First-principles data

triclinic Ga2ZnS2Te2 (P1)
functional: PET-OMat-S (machine-learned potential)
bulk modulus: 35 GPa

trigonal NiPdCo6 (P3m1)
functional: EAM (force field)
bulk modulus: 179 GPa

CaAl3Ge (P1)
functional: PET-OMAD-S (machine-learned potential)
bulk modulus: 58 GPa

AuGaS2 (Cc)
functional: GGA-PBEsol
bulk modulus: 31 GPa

hexagonal VNb4Ta2N7 (P-6m2)
functional: SevenNet-0 (machine-learned potential)
bulk modulus: 326 GPa

orthorhombic WCo2SiGe (Cmcm)
functional: HSE
bulk modulus: 238 GPa

tetragonal Ni2PdPt2Fe5 (P4/mmm)
functional: PET-OMat-S (machine-learned potential)
bulk modulus: 179 GPa

tetragonal W3Ta2 (P4/mmm)
functional: GGA-PBEsol
bulk modulus: 276 GPa

monoclinic Co6Fe2Sc5Zr3 (C2)
functional: MACE-MPA-0 (machine-learned potential)
bulk modulus: 123 GPa

monoclinic Hg3S2Se (Cc)
functional: GGA-PBEsol
bulk modulus: 57 GPa

orthorhombic In5GaP3Sb3 (Pmm2)
functional: GGA-PBEsol
bulk modulus: 54 GPa

orthorhombic Al4AgCuCo2 (C222)
functional: EAM (force field)
remark: doubtful: it relaxed to a cell whose proportions differ from the given one's by over 8%
bulk modulus: 118 GPa

rock-salt TiO
functional: MACE-MPA-0 (machine-learned potential)
bulk modulus: 218 GPa

orthorhombic IrZrGe (Pnma)
functional: SevenNet-0 (machine-learned potential)
bulk modulus: 173 GPa

monoclinic CaSb2O4 (C2/m)
functional: r²SCAN
remark: doubtful: it relaxed to a cell whose proportions differ from the given one's by over 8%
bulk modulus: 29 GPa

hexagonal LiO (P-6m2)
functional: MACE-MPA-0+D3(BJ) (machine-learned potential)
bulk modulus: 67 GPa
observed: LiO (P63/mmc): bulk modulus = 94.77 GPa (powder, synchrotron XRD in a diamond anvil cell to 57 GPa)

monoclinic NaSbSeS (P2/m)
functional: PET-OMat-S (machine-learned potential)
bulk modulus: 38 GPa

tetragonal TlCs2Cl5 (I4mm)
functional: GGA-PBEsol
bulk modulus: 10 GPa

Cr2CoIrC (C2/m)
functional: SevenNet-l3i5 (machine-learned potential)
bulk modulus: 240 GPa

orthorhombic HgS (Pnma)
functional: PET-OMat-S+D3(BJ) (machine-learned potential)
bulk modulus: 22 GPa
observed: HgS (cinnabar, P3121): bulk modulus = 19.4 GPa (diamond-anvil powder XRD)

Hf2AsP (P63/mmc)
functional: PET-MAD-S 1.6 (machine-learned potential)
bulk modulus: 139 GPa

monoclinic Al2Fe3MnB4 (Cm)
functional: SevenNet-l3i5 (machine-learned potential)
bulk modulus: 205 GPa

Sc6AsP2Sb2Bi (C2/m)
functional: PET-MAD-S 1.6 (machine-learned potential)
bulk modulus: 79 GPa

FeNi6 (I4/mmm)
functional: MACE-MPA-0 (machine-learned potential)
bulk modulus: 204 GPa